Computed values

We ran MACE-MPA-0 (machine-learned potential) on Sn2GeSiO8 (I-4) (remark: without LO-TO splitting) and found that its top zone-centre optical mode is 822 cm-1. When Ge₃Si₃N₈ (#6) (+2% [001] uniaxial strain) is calculated with PBE, the volume per atom is 11.7 A^3/atom. Measurements on LiNbO3 (R3c) find a smallest direct gap of 4.12 eV (optical absorption). We ran HSE06@PBE on LiNbO3 (C2/m) and found that its calculated min. direct gap is 5.722 eV. When lithium hexafluoromanganate(IV) (#136) ((001) in-plane biaxial strain of -2.4%) is calculated with RPBE, the calculated bandgap energy is 2.44 eV. When Li2GeWSe6 (R3) (on the lattice of Li2GeWS6) is calculated with PBEsol, the density of states N(E) averaged over approximately EF ± 0.2 eV is 0.280 states/eV per atom. We ran PET-OMat-S (machine-learned potential) on TaNbGa₆ intermetallic (#123) and found that its C44 is 70.42 GPa, its νH is 0.243, its polycrystalline longitudinal sound velocity is 5.061 km/s, its polycrystalline shear wave velocity is 2.947 km/s and its θD from elastic constants is 385.8 K. We ran PBE on an isolated sheet of InSbTe₃ and found that its calculated bandgap energy is 0.29 eV. Measurements on CdTe (P63mc) find a band gap of 1.47 eV (film, UV-Vis absorption). When hexagonal cadmium telluride is calculated with HSE06, the calculated min. direct gap is 1.205 eV. When potassium bismuth hafnium oxide (KBiHf₂O₆) (#25) is calculated with PBEsol, the calculated bandgap energy is 3.34 eV. When beta-pyrochlore Os₂RbO₆ is calculated with MACE-MPA-0 (machine-learned potential), the formation enthalpy is -1.37 eV atom⁻¹. When LiPt2Ge (Fm-3m) is calculated with SevenNet-l3i5 (machine-learned potential), the volume per atom is 14.2 A^3/atom. When an isolated sheet of Ga₄N₃Cl₃ (uniaxial strain of +2% parallel to the shortest primitive vector, no Poisson relaxation) is calculated with HSE06@PBE, the calculated min. direct gap is 3.789 eV.